Task: estimate the GGA-PBE result for Mg2ScGa3O8 [Cm] (+0.75% biaxial strain in the (001) plane).
Answer: energy relative to the unstrained cell 0.736 meV/atom and mean in-plane stress, positive in tension 1.491 GPa

Task: estimate the GGA-PBE result for InAlP$_2$ (indium aluminum phosphide) [P3m1] (fixed InGaP$_2$ cell).
Answer: mean distance to the nearest neighbour 2.450 Å and mean distance from the Al site to its 4 nearest neighbours 2.435 Å

Task: estimate the MACE-MPA-0 (machine-learned potential) result for Li$_2$TaNbO$_6$ (lithium tantalum niobium oxide) [P4/mmm] (remark: without LO-TO splitting).
Answer: highest zone-center phonon frequency 895 cm-1

Task: estimate the PET-OMAD-S (machine-learned potential) result for Sn$_2$Ge$_2$SeS [P4mm] (remark: without LO-TO splitting).
Answer: highest zone-center phonon frequency 166 cm-1

Q: What does MACE-MPA-0 (machine-learned potential) give for Pt2NiCu3 [P-3m1]?
A: The elastic constant C44 is 59.14 GPa, the Poisson's ratio (Hill average) is 0.327, the longitudinal speed of sound in a polycrystal is 4.525 km/s, the transverse speed of sound in a polycrystal is 2.293 km/s and the elastic Debye temperature is 322.2 K.

Q: What does SCAN give for a 2D sheet of WSeS (remark: doubtful)?
A: The ionization energy is 5.42 eV.

Q: What does GGA-PBEsol give for Si$_3$Ge$_2$Sn [P3m1] (under uniaxial strain of +0.75% in the [1$\bar{1}$00] direction)?
A: The energy relative to the unstrained cell is 0.367 meV/atom and the uniaxial stress, positive in tension is 0.816 GPa.

Q: What does GGA-PBE give for NaLiMn2S4 [Pmm2] (+1% biaxial strain in the (001) plane) (remark: not the ground state)?
A: The volume is 17.8 Å³/atom.

Q: What does PET-OMat-S (machine-learned potential) give for the Fe-Ru compound FeRu [Fd$\bar{3}$m] (remark: not the ground state)?
A: The formation energy is 0.17 eV/atom.

Task: estimate the r²SCAN result for InAl$_2$NAs$_2$ [Imm2].
Answer: volume 19.6 Å³/atom

Q: What does GGA-PBE give for the Ag-Cu-Sn compound Ag$_5$CuSn$_2$ [Pm] (under uniaxial strain of +1% in the [010] direction)?
A: The density of states within about 0.4 eV of the Fermi level is 0.266 states/eV per atom.

Task: estimate the GGA-PBE result for GaSnO$_2$ (gallium tin oxide) [R$\bar{3}$m] (at 7.5 GPa).
Answer: density of states within about 0.2 eV of the Fermi level 0.105 states/eV per atom

Q: What does PET-OMat-S (machine-learned potential) give for Ga$_4$Al$_2$P$_3$N$_3$ [Pm]?
A: The formation energy is -0.45 eV/atom.

Task: estimate the r²SCAN result for In$_2$O$_3$ (indium oxide) [P3$_1$21] (+1% (11$\bar{2}$0) biaxial strain, out-of-plane dimension fixed).
Answer: mean electron effective mass 0.14 m_e
Measurements on unstrained In2O3 (cubic, Ia-3) find an electron mass of 0.3 m_e.

Q: What does vdW-DF2 give for Mn$_2$SbP$_2$ [P6$_3$/mmc]?
A: The net magnetic moment is 0.84 μB/atom.

Q: What does GGA-PBE give for WC-type NbN [P-6m2] (at 2.5 GPa)?
A: The lowest optical phonon at the zone centre (negative if imaginary) is 512.3 cm⁻¹.

Q: What does optB88-vdW give for rhombohedral Hg (remark: doubtful: it relaxed to a cell whose proportions differ from the given one's by over 8%)?
A: The elastic constant C11 is 64.30 GPa, the elastic constant C12 is 57.58 GPa, the elastic constant C13 is 19.07 GPa, the elastic constant C33 is 38.81 GPa and the elastic constant C44 is -13.41 GPa.
In the lab, it shows a C11 of 36 GPa (rhombohedral, single crystal, 83 K), a C12 of 28.9 GPa (rhombohedral, single crystal, 83 K), a C13 of 30.3 GPa (trigonal, single crystal, solid mercury), a C33 of 50.5 GPa (rhombohedral, single crystal, 83 K, adiabatic) and a C44 of 12.9 GPa (trigonal, single crystal, solid mercury).

Task: estimate the GGA-PBE result for Sr$_6$Ru$_2$ZnO$_{12}$ (strontium ruthenium zinc oxide) [C2/m] ((001) biaxial strain, ε = +1.5%).
Answer: lattice constant a 16.93 Å, lattice constant b 5.635 Å, lattice constant c 6.924 Å, density 5.423 g/cm³, mean distance to the nearest neighbour 2.115 Å and shortest distance from Zn to its first shell of neighbours 2.067 Å

Task: estimate the r²SCAN result for Cr2MoO9 [P4/mmm].
Answer: theoretical band gap 0.00 eV

Q: What does PBE+U give for CdFe$_2$F$_8$ (cadmium iron fluoride) [I422]?
A: The lattice constant a is 5.182 Å and the lattice constant c is 10.86 Å.

Q: What does PBE+U give for NaLiFeF$_5$ (sodium lithium iron fluoride) [P$\bar{1}$]?
A: The net magnetic moment is 0.00 μB/atom.

Task: estimate the GGA-PBE result for BePbAs$_2$ (beryllium lead arsenide) [R3m] (under uniaxial strain of -3.6% in the [11$\bar{2}$0] direction).
Answer: volume 23.6 Å³/atom

Q: What does GGA-PBE give for TaNbO$_4$ (tantalum niobium oxide) [Cmmm]?
A: The formation energy is -2.58 eV/atom.

Task: estimate the GGA-PBE result for hexagonal WTi2ReS8 [P-6m2, no. 187] (remark: doubtful: the average over energy may be far from the value at the Fermi level itself, and can even change the other way).
Answer: density of states within about 0.4 eV of the Fermi level 0.366 states/eV per atom and spin polarisation near the Fermi level 10.86 %

Q: What does GFN1-xTB (tight binding) give for CaF2-type NiSi$_2$ (at 1.5 GPa)?
A: The lowest optical phonon at the zone centre (negative if imaginary) is 184.2 cm⁻¹.

Q: What does LDA give for Nb2Se5 [Pbam] (at 2 GPa)?
A: The theoretical band gap is 0.00 eV.

Q: What does HSE06 give for Cu2InAlO4 [P2/m]?
A: The theoretical smallest direct gap is 2.666 eV.

Q: What does GGA-PBEsol give for BaSrHfTiO6 [Pmm2]?
A: The volume is 13.2 Å³/atom.

Task: estimate the rev-vdW-DF2 result for CdPb$_5$S$_6$ (cadmium lead sulfide) [Cmm2].
Answer: formation energy -0.53 eV/atom

Q: What does PW91 give for HfWN$_2$ (hafnium tungsten nitride) [C2/m] (remark: doubtful: it includes the strain energy of another functional's geometry)?
A: The formation energy is -0.82 eV/atom.

Q: What does r²SCAN+D3(BJ)-ATM give for ZnGeN$_2$ [P$\bar{6}$m2]?
A: The volume is 12.7 Å³/atom.
Experiment gives ZnGeN2 (Pna21) a volume of 11.40 Å³/atom (diffraction).

Q: What does HSE06@PBE give for w-BN [P63mc]?
A: The theoretical band gap is 6.60 eV.
Experiment gives BN (phase not stated) a band gap of 6.4 eV (300 K, indirect).